Calculated properties

Crystal  Space group  System  Theory  Remark  Result  measured
monoclinic potassium copper oxide (KCu₃O₂)  P2  -  HSE06  -  theoretical E_g (direct) 2.494 eV  -
rhombohedral platinum tin sulfide (Pt₃Sn₂S₂)  R3̄m  -  HSE06  -  heat of formation -0.5 eV atom⁻¹  -
hexagonal TaAuAl intermetallic  P6₃/mmc  -  r2SCAN+SOC  -  mean density of states in a window of roughly ±0.2 eV centred on E_F 0.609 states/eV per atom  -
hexagonal Zr₅Zn intermetallic  P6̄2m  -  PET-MAD-S 1.6 (machine-learned potential)  -  B_0 83 GPa  -
tetragonal Ca₂PdSn intermetallic  P4/mmm  -  OFR2  -  theoretical bandgap energy 0.0 eV  -
tetragonal sodium magnesium zinc arsenide (Na₂MgZnAs₂)  P4̄m2  -  PBEsol  -  hole conductivity effective mass (directional harmonic mean) 0.091 m_0; modulus of rigidity (Hill average) 19.48 GPa; VRH Young's modulus 50.94 GPa; C11 72.86 GPa; C12 36.70 GPa  -
ZnSnSSe  R-3m  -  r²SCAN  -  mean density of states in a window of roughly ±0.2 eV centred on E_F 0.071 states/eV per atom  -
W2AgRh  Pmm2  on the lattice of W2IrRh  r²SCAN  -  mean NN distance 2.705 Å; average Ag-site bond length (12 nearest neighbors) 2.754 Å  -
tetragonal Cl1 I1 Li2  I4̄2d  under biaxial strain of -1.5% in the (001) plane  LDA  -  atomic volume 24 Å³ per atom  -
tetragonal Nb₄CuAl intermetallic  I422  -  SevenNet-0 (machine-learned potential)  without LO-TO splitting  highest optical phonon frequency at Γ 289 cm-1  -
ZnTe  P63mc  at 4 GPa  PBEsol  without LO-TO splitting  highest optical phonon frequency at Γ 220 cm-1  ZnTe (F-43m) at ambient pressure: highest zone-centre phonon = 176.8 cm⁻¹ (inelastic neutron scattering at room temperature)
CdGa₂O₄ spinel  -  -  PBEsol  -  lowest zone-centre optic mode frequency (negative when imaginary) 129.1 cm-1; average high-frequency dielectric constant 4.620; long-wavelength index of refraction (isotropic average) 2.149; n_e − n_o 0.000  -
monoclinic S2 Se4 Sn3  Cm  under biaxial strain of +1.5% in the (001) plane  r2SCAN+D3(BJ)  -  lowest zone-centre optic mode frequency (negative when imaginary) 53.66 cm-1  -
Heusler LuPd₂Sn  -  cell parameters taken from ScPd₂Sn  HSE06  -  mean density of states in a window of roughly ±0.2 eV centred on E_F 0.333 states/eV per atom; mean magnitude of the group velocity on the Fermi surface 7.275 10⁵ m/s  -
tetragonal C3 Si2  I4̄m2  at a pressure of 5 GPa  PBEsol  without LO-TO splitting  highest optical phonon frequency at Γ 1026 cm-1  -
AlSb  P42/mnm  -  HISS  -  lowest zone-centre optic mode frequency (negative when imaginary) 21.09 cm-1  -